ordered CaHf$_{0.5}$Zr$_{0.5}$Sb$_{0.5}$P$_{1.5}$ (space group Pm), +1% isotropic strain within the (001) plane by HSE06 → calculated bandgap 0.0 eV
ScLi$_{2}$O$_{6}$Cl (space group R-3) by HSE06 → calculated bandgap 3.6 eV
Cs$_{5}$H$_{3}$F$_{2}$ (space group C2/m), -2.4% isotropic strain within the (001) plane by PBE0-1/3 → calculated bandgap 5.2 eV
PdAu2In (space group Fm-3m) by LAK → calculated bandgap 0.0 eV
Ti2VMoC4 (space group P2/m) by AM05 → calculated bandgap 0.0 eV
RhPTe (space group P2$_{1}$3) by MGGAC → calculated bandgap 1.1 eV
stannic oxide (space group I-4) by HSEsol → calculated bandgap 4.0 eV; vs experimental value: SnO2 (rutile, P42/mnm): band gap 3.8 eV (powder, UV-vis-NIR diffuse reflectance)
Sn$_{5}$GeSi$_{3}$C (space group Cm), -1.5% isotropic strain within the (001) plane by HSE12 → calculated bandgap 0.0 eV
Ti4S5Te3 (space group P3m1), +1.2% uniaxial strain along [11-20] by r²SCAN+D3(BJ) → calculated bandgap 0.0 eV
SrAl2S4 (space group I422) by HSE06 → calculated bandgap 4.9 eV
PbLi$_{2}$GeS$_{4}$ (space group I-42m), +2.4% uniaxial deformation along [001], cell otherwise fixed by HSE06 → calculated bandgap 3.0 eV; vs experimental value: unstrained PbLi2GeS4 (tetragonal, I-42m): band gap 2.41 eV
CdGaAsS (space group R3m), -2% biaxial strain in the (0001) plane by evGW0@PBEsol → calculated bandgap 1.4 eV
MgTeO4 (space group I-4) by HSE06 → calculated bandgap 5.1 eV
silver dicyanamide (space group Pnma), -1% [001] uniaxial strain by HSE06 → calculated bandgap 4.9 eV
B$_{3}$As$_{2}$Sb (space group Imm2), +1.5% [010] uniaxial strain by HSE06 → calculated bandgap 1.4 eV
indium monosulfide (space group R3m), -1.2% isotropic strain within the (0001) plane by HSEsol → calculated bandgap 1.8 eV; vs experimental value: unstrained InS (Pnnm): band gap 1.9 eV (single crystal, 300 K, optical measurements)
InGa2BP4 (space group Cm) by HSE06 → calculated bandgap 1.4 eV
GaCs$_{2}$Cl$_{5}$ (space group I4mm) by DD-RSH-CAM → calculated bandgap 7.4 eV
ordered Zr$_{0.5}$Ti$_{0.5}$Si (space group P2$_{1}$/m) by GGA-PBEsol → calculated bandgap 0.0 eV
Ti$_{2}$Hf$_{2}$O (space group P-3m1) by HSE06 → calculated bandgap 0.0 eV
SnZn$_{2}$SrGe (space group I4mm), lattice fixed to that of SrZn$_{2}$GaGe by HSE06 → calculated bandgap 0.0 eV
silicon dioxide (space group P2$_{1}$/c), (001) in-plane biaxial strain of -2.4%, no out-of-plane cell relaxation by HSE06 → calculated bandgap 7.7 eV; vs experimental value: unstrained SiO2 (phase not stated): band gap 9.0 eV (300 K)
ordered Cs$_{1.5}$K$_{0.5}$AgSb (space group Pm) by HSE06 → calculated bandgap 1.6 eV
CaCuO2 (space group P4/mmm), +1.5% uniaxial strain along [110] by LDA → calculated bandgap 0.0 eV; vs experimental value: unstrained CaCuO2 (P4/mmm): band gap 1.5 eV
Hf$_{3}$Si$_{2}$ (space group P4/mbm), +1% isotropic strain within the (001) plane by vdW-DF-cx → calculated bandgap 0.0 eV
Ti3GaC (space group Cmcm), -0.8% uniaxial strain along [001] by HSE06 → calculated bandgap 0.0 eV
CdAgCuSiS$_{2}$Te$_{2}$ (space group C2) by r²SCAN → calculated bandgap 0.6 eV
Pt$_{4}$Si (space group I4/m) by HSE06 → calculated bandgap 0.0 eV
PtSrSeO$_{6}$ (space group P312), lattice fixed to that of SrPtWO$_{6}$ by r²SCAN → calculated bandgap 2.2 eV
CuCa$_{2}$O$_{4}$ (space group I4/mmm), lattice fixed to that of Sr$_{2}$CuO$_{4}$ by PBEsol+DMFT → calculated bandgap 0.0 eV
AlHf$_{2}$Zr$_{3}$C$_{2}$ (space group P3m1) by LDA → calculated bandgap 0.0 eV
Sr$_{4}$AsSbBr$_{2}$ (space group P2/m) by GGA-PBEsol → calculated bandgap 0.9 eV